Simulation summary

EuZn2P2 in P-3m1, No. 164 | PBEsol | energy of formation: -0.77 eV/atom
Th3Si2 in P4/mbm, No. 127 | LDA | net moment: 0.00 μB/atom
CrCl2 in Pnnm | RPBE (remark: it relaxed far from the starting structure) | volume: 38.3 Å³/atom; vs expt.: volume = 23.00 Å³/atom (diffraction)
Tl2Cd2(SO4)3 in P213 | HSE06, corrected for spin-orbit coupling | calculated band gap: 5.78 eV
CsCl-type HfRh | HSE06+D3 | volume: 16.6 Å³/atom; vs expt.: volume = 16.80 Å³/atom (diffraction)
hardystonite (Ca2ZnSi2O7) | B3LYP | static permittivity: 12.2; vs expt.: static permittivity = 11 (polycrystal, microwave measurement)
Cr5Ge3 in I4/mcm, No. 140 | SCAN | lattice constant a: 9.635 Å | lattice constant c: 4.907 Å; vs expt.: a = 9.413, c = 4.78 Å (Cr5Si3 type)
europium iron garnet (Eu3Fe5O12) | r²SCAN0 | calculated band gap: 4.30 eV